{"compound": "SnZr2CGe2", "space_group": "I-4m2", "system": "-1.5% biaxial strain in the (001) plane", "method": "PBE", "atomic volume [A^3/atom]": 24}
{"compound": "W2S3Se", "system": "freestanding sheet, -1% uniaxial strain in its plane, at right angles to a shortest lattice vector", "method": "GFN1-xTB (tight binding)", "energy difference ΔE with respect to the unstrained lattice [meV atom⁻¹]": 1.071, "2D uniaxial stress σ (positive in tension) [N/m]": -1.155}
{"compound": "NaBiS2", "space_group": "P4/mmm, No. 123", "method": "PBE+D3(BJ)", "ΔEf [eV per atom]": -0.8}
{"compound": "KLaSn2O6", "space_group": "P4/mmm", "method": "LDA", "calculated lowest direct band-gap energy E_dir [eV]": 2.326}
{"compound": "BiTaSe4", "space_group": "P-6m2, No. 187", "method": "PBE+D3(BJ)", "length of lattice vector a [Å]": 3.556, "lattice constant c [Å]": 13.20, "D_calc [g/cm3]": 8.107, "mean nearest-neighbor separation [Å]": 2.751, "shortest Se–X distance (X in the first shell) [Å]": 2.628, "longest Se–X distance (X = first-shell neighbor) [Å]": 2.875}
{"compound": "EuZrS2F2", "space_group": "P4mm, No. 99", "method": "PBEsol", "magnetization M [μ_B/atom]": 1.1}
{"compound": "MgSiAs2O8", "space_group": "Amm2, No. 38", "method": "r2SCAN", "remark": "doubtful", "hole conductivity effective mass (directional harmonic mean) [m_0]": 2.946}
{"compound": "As2Se3", "system": "sheet, -1.2% uniaxial strain in its plane, at right angles to a shortest lattice vector", "method": "PBE", "calculated lowest direct band-gap energy E_dir [eV]": 0.876}
{"compound": "Ni4Cu3In7", "space_group": "P3m1", "method": "PBEsol", "remark": "doubtful", "DOS within ~0.4 eV of EF [states/eV per atom]": 0.769}
{"compound": "clausthalite (PbSe)", "system": "+1% biaxial strain in the (111) plane", "method": "GFN1-xTB (tight binding)", "energy difference ΔE with respect to the unstrained lattice [meV atom⁻¹]": 1.347, "average of the two in-plane principal stresses (tension taken as positive) [GPa]": 0.806}
{"compound": "Hg3ZnTe4", "space_group": "P-4m2, No. 115", "method": "PET-OMAD-S (machine-learned potential)", "atomic volume [A^3/atom]": 33}
{"compound": "half-Heusler HfCoBi", "space_group": "F-43m", "method": "PBEsol", "hole conductivity effective mass (directional harmonic mean) [m_0]": 0.392, "isotropic shear modulus μ (Hill approximation) [GPa]": 71.92, "polycrystalline Young's modulus (Hill) [GPa]": 184.0, "elastic stiffness constant C11 [GPa]": 265.5, "elastic stiffness constant C12 [GPa]": 75.35}
{"compound": "NiFe", "space_group": "P4mm", "system": "-0.5% biaxial strain in the (001) plane", "experiment": "unstrained NiFe (tetrataenite, P4/mmm): density = 8.28 g/cm³", "method": "PBE", "length of lattice vector a [Å]": 2.492, "lattice constant c [Å]": 14.49, "D_calc [g/cm3]": 8.453, "mean nearest-neighbor separation [Å]": 2.492, "shortest Fe–X distance (X in the first shell) [Å]": 2.492, "longest Fe–X distance (X = first-shell neighbor) [Å]": 2.608}
{"compound": "CuCoNiO4", "space_group": "Pnma, No. 62", "method": "PBE+U", "ΔEf [eV per atom]": -1.0}
{"compound": "Ba2BiTaO6", "space_group": "Pmm2, No. 25", "method": "PBEsol", "remark": "doubtful", "hole conductivity effective mass (directional harmonic mean) [m_0]": 1.102}
{"compound": "Ga4SeS3", "space_group": "P3m1, No. 156", "system": "+0.75% biaxial strain in the (0001) plane", "method": "PBE", "calculated lowest direct band-gap energy E_dir [eV]": 1.154}
{"compound": "CaTiO3", "space_group": "R-3", "method": "r2SCAN", "remark": "without LO-TO splitting", "highest optical phonon frequency at Γ [cm^-1]": 704}
{"compound": "GeSiO4", "space_group": "P-421m", "system": "at 2.5 GPa", "method": "PET-OMat-S (machine-learned potential)", "atomic volume [A^3/atom]": 9}
{"compound": "TaNbO5", "space_group": "I4mm, No. 107", "system": "at 8 GPa", "method": "PBEsol", "remark": "doubtful", "hole conductivity effective mass (directional harmonic mean) [m_0]": 1.456}
{"compound": "Na3CuO3", "space_group": "P42/mnm", "method": "PBE0", "calculated electronic band gap [eV]": 3.5}
{"compound": "rock-salt TiN", "system": "-2.4% uniaxial strain along [111]", "experiment": "unstrained TiN (Fm-3m): volume = 9.49 Å³/atom (diffraction)", "method": "TPSS", "atomic volume [A^3/atom]": 9}
{"compound": "TaNbC2", "space_group": "P-6m2, No. 187", "system": "at 5 GPa, started as P3m1", "method": "LDA", "atomic volume [A^3/atom]": 12}
{"compound": "PTaO4", "space_group": "Cmmm, No. 65", "system": "+3% uniaxial strain along [010], other dimensions held", "method": "HSE06", "calculated electronic band gap [eV]": 0.0}
{"compound": "SnF2", "space_group": "P4_12_12, No. 92", "system": "-0.8% uniaxial strain along [100]", "method": "PET-OMat-S (machine-learned potential)", "remark": "without LO-TO splitting", "highest optical phonon frequency at Γ [cm^-1]": 408}
{"compound": "SnO", "space_group": "Cmce, No. 64", "experiment": "SnO (P4/nmm): band gap = 0.7 eV (indirect, optical absorption)", "method": "HSE06@PBE", "calculated electronic band gap [eV]": 2.1}
{"compound": "InGa2AlO6", "space_group": "Cm, No. 8", "method": "MACE-MPA-0+D3(BJ) (machine-learned potential)", "frequency of the lowest Γ-point optical mode (negative values denote imaginary frequencies) [cm^-1]": 68.13}
{"compound": "NiAl5", "space_group": "C2/m", "system": "+4.5% biaxial strain in the (001) plane", "method": "EAM (force field)", "energy difference ΔE with respect to the unstrained lattice [meV atom⁻¹]": 26.39, "average of the two in-plane principal stresses (tension taken as positive) [GPa]": 5.952}
{"compound": "Pt3Au", "space_group": "Pm-3m", "method": "r2SCAN", "remark": "doubtful", "⟨vF⟩ [10⁵ m/s]": 3.822}
{"compound": "CoNiSi", "space_group": "F-43m, No. 216", "system": "on the lattice of PtNiSi", "method": "r2SCAN", "density of states at the Fermi energy [states/eV per atom]": 1.159, "⟨vF⟩ [10⁵ m/s]": 3.023, "spin polarization near the Fermi level [%]": -62.28, "largest on-site spin moment [μ_B]": 1.932}
{"compound": "Pb2SrCaTi4O12", "space_group": "I4/mmm, No. 139", "method": "PBE0", "calculated electronic band gap [eV]": 4.0}
{"compound": "Ge2GaSb3Te4Se4", "space_group": "Cm, No. 8", "method": "PBE", "remark": "doubtful: it includes the strain energy of another functional's geometry", "ΔEf [eV per atom]": -0.1}
{"compound": "RbLiBa2Cl6", "space_group": "P4/mmm, No. 123", "system": "at 3 GPa", "method": "HSE06@PBE", "calculated electronic band gap [eV]": 5.0}